Calculated properties

At the r2SCAN+U level, GaV3O8 (Cm) shows a volume of 11.4 Å³/atom.

At the r2SCAN+rVV10 level, SrV<sub>2</sub>O<sub>2</sub>F<sub>8</sub> (C2/m) shows a volume of 14.2 Å³/atom.

At the r2SCAN+rVV10 level, SrCa<sub>2</sub>As<sub>2</sub> (P-3m1) shows a volume of 30.2 Å³/atom.

According to r2SCAN+rVV10, ordered Mg<sub>0.8</sub>Cd<sub>0.2</sub>Te (P3m1) has a volume of 33.7 Å³/atom.

At the r2SCAN level, Ca2(C2O4)Cl2·2H2O (C2/m) shows a volume of 11.8 Å³/atom. Measurements on it find a volume of 11.88 Å³/atom (diffraction).

According to r2SCAN+rVV10, Ba<sub>3</sub>AlAs<sub>3</sub> (Cmce) has a volume of 32.4 Å³/atom. Experiment gives Ba3AlAs3 (Cmce) a volume of 32.33 Å³/atom (200 K, diffraction).

At the r2SCAN+rVV10 level, CdBeTe<sub>2</sub> (Pna2<sub>1</sub>) shows a volume of 27.8 Å³/atom.

At the r2SCAN level, KErW2O8 (C2/c) shows a volume of 12.9 Å³/atom.

According to r2SCAN, K2NiF4-type Sr<sub>2</sub>RuO<sub>4</sub> has a volume of 13.7 Å³/atom. Experiment gives it a volume of 13.60 Å³/atom (diffraction).

According to r2SCAN+rVV10, Ag2HgGeTeSe3 (Cm) has a volume of 27.1 Å³/atom.

At the r2SCAN level, CaZrF<sub>6</sub> (Cmme) shows a volume of 12.8 Å³/atom.

According to r2SCAN, KNaLaTaO<sub>5</sub> (P4/nmm) has a volume of 15.5 Å³/atom.

At the r2SCAN level, Ag2ZnAlF7 (Imma) shows a volume of 12.6 Å³/atom.

At the r2SCAN+rVV10 level, Sr<sub>4</sub>BiAsO (I4mm) shows a volume of 29.5 Å³/atom.

At the r2SCAN level, Ba3Sn2O7 (I4/mmm) shows a volume of 15.5 Å³/atom.

At the r2SCAN level, SrTiTeO<sub>6</sub> (P312) shows a volume of 13.9 Å³/atom.